Computed values

With PBEsol+DMFT at 600 K with a fixed double counting, paramagnetic, we obtain for Mn3Ir5P (space group P4/nmm) (double counting: fixed, kelvin: 600) a computed paramagnetic-phase band gap from dynamical mean-field theory of 0.0 eV, a maximum persistent local magnetic moment along one axis in the paramagnetic state (DMFT) of 3.1 Bohr magnetons and a maximum root-mean-square z component of the instantaneous local moment in DMFT of 3.40 Bohr magnetons. Calculations on Mo<sub>2</sub>NiO<sub>7</sub> (space group C2/c) with DFT (r2SCAN) (remark: the magnetic order is undecided) yield a maximum atomic magnetic moment μ<sub>max</sub> of 1.63 Bohr magnetons, a volume magnetization μ<sub>0M</sub> of 0.21 T and a FM stabilisation energy against the most favourable competing order of -0.3 meV per magnetic atom. With DFT (r2SCAN), we obtain for Co2WSi (space group Cm) a crystal density of 11.72 g/cc, a cohesive energy of the solid of 5.71 eV atom⁻¹ and a N(E<sub>F</sub>) of 0.61 per eV per atom. Calculations on chalcopyrite AlLiTe<sub>2</sub> with DD-r²SCANH with spin-orbit coupling yield a computed band gap E<sub>g</sub> of 3.4 eV. Calculations on Ru<sub>2</sub>BaO<sub>6</sub> (space group F222) with r²SCAN+rVV10 yield a computed min. direct gap of 0.59 eV. Calculations on Tl2HgO2 (space group P21/c) with r²SCAN+rVV10 yield an E<sub>form</sub> of -0.6 eV atom⁻¹. With DFT (r2SCAN), we obtain for PtEuAs (space group I4<sub>1</sub>md) a magnetization M of 0.0 μ_B/atom. When PtEuAs (I41md) is measured, the saturation moment per atom is 2.333 μB (tetragonal LaPtSi-type, single crystal, in a saturating field, 2 K, isothermal magnetisation). Calculations on CoTeO<sub>4</sub> (space group P-42<sub>1</sub>m) with r²SCAN+rVV10 yield a magnetization M of 0.0 μ_B/atom. Calculations on MoNiKF<sub>6</sub> (space group F-43m) with DFT (r2SCAN) yield a computed band gap E<sub>g</sub> of 1.4 eV. With r²SCAN+rVV10, we obtain for Hf<sub>2</sub>LaRbO<sub>6</sub> (space group R3) (NSP calculation) an E<sub>form</sub> of -3.6 eV atom⁻¹. Calculations on beta-In2Se3 (space group R-3m) with r²SCAN+rVV10 yield a computed band gap E<sub>g</sub> of 0.3 eV. Measurements on it find a band gap of 1.31 eV (β). Calculations on LiNi3Si2O8 (space group C2/m) with hybrid DFT (HSE06) yield a computed band gap E<sub>g</sub> of 0.0 eV. With r²SCAN+U+rVV10, we obtain for RbNaMn2O4 (space group Pmn21) an E<sub>form</sub> of -1.9 eV atom⁻¹. Calculations on AuCsF<sub>6</sub> (space group R-3) with r²SCAN+rVV10 yield a crystal density of 5.49 g/cc, a formation energy with respect to competing phases of -155 meV atom⁻¹ and a cohesive energy of the solid of 2.99 eV atom⁻¹. With DFT-PBE, we obtain for Ruddlesden-Popper Sr3Cr2O7 (space group I4/mmm) a maximum atomic magnetic moment μ<sub>max</sub> of 1.46 Bohr magnetons, a volume magnetization μ<sub>0M</sub> of 0.00 T, a Fermi-level spin polarization magnitude of 0.0 % and a FM stabilisation energy against the most favourable competing order of -70 meV per magnetic atom. With r²SCAN+rVV10, we obtain for Th2IrI2 (space group R-3m) a cell volume per atom of 34 Å^3/atom. With DFT (r2SCAN), we obtain for Pd<sub>2</sub>LaLi<sub>2</sub>As<sub>2</sub> (space group R-3m) an E<sub>form</sub> of -1.0 eV atom⁻¹. Calculations on TiVNiZn (space group F-43m) with DFT (r2SCAN) yield a cell volume per atom of 13 Å^3/atom. Calculations on Ca2PI (space group R-3m) with DFT (r2SCAN) yield a cell volume per atom of 30 Å^3/atom. In the lab, it shows a volume of 29.75 Å³/atom (diffraction). Calculations on VLiBr<sub>3</sub> (space group R32) with r²SCAN+rVV10 yield a cell volume per atom of 23 Å^3/atom. Calculations on Ti (space group P6/mmm) with DFT (r2SCAN) yield a crystal density of 4.67 g/cc, a formation energy with respect to competing phases of 0 meV atom⁻¹, a cohesive energy of the solid of 4.68 eV atom⁻¹ and a N(E<sub>F</sub>) of 0.74 per eV per atom. In the lab, Ti (P63/mmc) shows a density of 4.5 g/cm³ (298 K). In the lab, Ti (hcp, P63/mmc) shows a cohesive energy of 468.92 kJ/mol. With BEEF-vdW, we obtain for Tl<sub>2</sub>Ba (space group P6<sub>3</sub>/mmc) (compare: elements) an E<sub>f</sub> (BEEF-vdW) of -0.358 eV atom⁻¹ and a standard deviation σ<sub>BEEF</sub> of the formation energy E<sub>f</sub> of 0.139 eV atom⁻¹. Calculations on Mn<sub>2</sub>Ag<sub>3</sub>Li<sub>3</sub>Cl<sub>10</sub> (space group C2/m) with r²SCAN+U+rVV10 (remark: the magnetic order is undecided) yield a maximum atomic magnetic moment μ<sub>max</sub> of 4.50 Bohr magnetons, a volume magnetization μ<sub>0M</sub> of 0.00 T and a FM stabilisation energy against the most favourable competing order of 0.0 meV per magnetic atom. With DFT (r2SCAN), we obtain for NiSr<sub>3</sub> (space group Pnma) a maximum atomic magnetic moment μ<sub>max</sub> of 0.41 Bohr magnetons, a volume magnetization μ<sub>0M</sub> of 0.00 T and a Fermi-level spin polarization magnitude of 0.0 %.